DFT results

| compound | symmetry | functional | result | measured |
|---|---|---|---|---|
| trigonal SnMgTeO₆ | P312 | r²SCAN | net moment 0.0 μB per atom | - |
| Sr2FeRuO6 | I4/m | GGA-PBE | energy of formation -1.9 eV per atom | - |
| rhombohedral AgBiSe2 | R-3m | HSEsol | volume 24 Å³ per atom | volume = 24.77 Å³/atom (diffraction) |
| CuMoSe2 | Cm | r²SCAN | energy of formation -0.4 eV per atom | - |